Computed values

compound, symmetry, functional, calculated VBM–CBM gap [eV], experimental value
ordered BaZr0.5Ti0.5O3, P4/mmm, r2SCANh, 2.98, "BaZr0.5Ti0.5O3 (alloy, Pm-3m): band gap = 3.3 eV (diffuse reflectance)"